With r²SCAN+D3(BJ), we obtain for SSe3SnV in No. 8 a D_calc of 5.313 g/cm^3, an average nearest-neighbour interatomic distance of 2.511 Å, a lattice parameter a of 6.232 Å, a b-axis lattice constant of 3.675 Å, a cell parameter along the c axis of 11.97 Å and a lattice angle β of the conventional cell of 90.18 degrees.
Calculations on AsTe2Y3 in No. 164 with HISS+SOC yield a calculated VBM–CBM gap of 0.00 eV.
Calculations on ZnSnSb2 in I-42d (+1.5% biaxial strain in the (110) plane) with PBEsol+D3 yield a strain energy per atom of 4.144 meV atom⁻¹ and a mean in-plane normal stress in the tension-positive convention of 1.438 GPa.
With DFT (PBEsol), we obtain for As4BaNa4Sr3 in No. 215 (remark: doubtful) an average electronic part of the relative permittivity of 6.688 and a direction-averaged n(0) of 2.586.
Calculations on Na2P2PdPtS8 in No. 69 with HSE06 hybrid DFT yield a bulk modulus B0 of 21 GPa.
Experiment gives unstrained OTi6 (P-31m) a volume of 15.43 Å³/atom (diffraction). With HSE06 hybrid DFT, we obtain for OTi6 in No. 162 (-2% axial strain in the [11-20] direction) a volume of 14.9 Å^3/atom.
With DFT (PBEsol), we obtain for As2In5PSb2 in No. 44 a volume of 30.0 Å^3/atom.
Calculations on Rh3V in No. 221 (-1.2% axial strain in the [001] direction) with PET-MAD-S 1.6 (machine-learned potential) yield a lowest Γ-point phonon frequency excluding acoustic modes (imaginary reported as negative) of 147.1 cm-1.
Calculations on GaInS2SeTeZn in No. 1 with r2SCAN meta-GGA yield an average electronic part of the relative permittivity of 6.548 and a direction-averaged n(0) of 2.559.
Calculations on Sn2Sr in No. 164 with r2SCAN meta-GGA yield a density of electronic states g(E) within roughly 0.2 eV on either side of the Fermi level of 0.069 states/eV per atom, a Hill-averaged shear modulus GH of 21.34 GPa, a Hill Young's modulus EH of 54.03 GPa, a second-order elastic constant C11 of 78.85 GPa, a second-order elastic constant C12 of 29.03 GPa and a second-order elastic constant C13 of 23.98 GPa.
With r2SCAN meta-GGA, we obtain for MgLaNi2P2 in P-3m1 (-0.5% biaxial strain in the (11-20) plane) a lowest Γ-point phonon frequency excluding acoustic modes (imaginary reported as negative) of 113.9 cm-1.
With HSE06 hybrid DFT, we obtain for LaLiMgPd2 in No. 119 ([100] axis strained by +1.6%, remaining dimensions unchanged) a density of electronic states g(E) within roughly 0.2 eV on either side of the Fermi level of 0.452 states/eV per atom.
With HSE06 hybrid DFT, we obtain for GeSi3 in No. 160 a calculated VBM–CBM gap of 1.10 eV.
With DD-RSH-CAM, we obtain for SeTe7W4 in No. 8 a calculated Eg^dir of 1.206 eV.
Calculations on CdPb2Se4Sn in No. 160 with MACE-MPA-0 (machine-learned potential) yield a Hill-averaged shear modulus GH of 16.78 GPa, a Hill Young's modulus EH of 45.04 GPa, a second-order elastic constant C11 of 66.33 GPa, a second-order elastic constant C12 of 38.24 GPa, a second-order elastic constant C13 of 38.02 GPa and a second-order elastic constant C33 of 67.38 GPa.
Calculations on Hf2S5SeTi in No. 8 with r²SCAN+rVV10 (remark: without LO-TO splitting) yield a highest-frequency Γ mode without LO–TO splitting of 343 cm-1.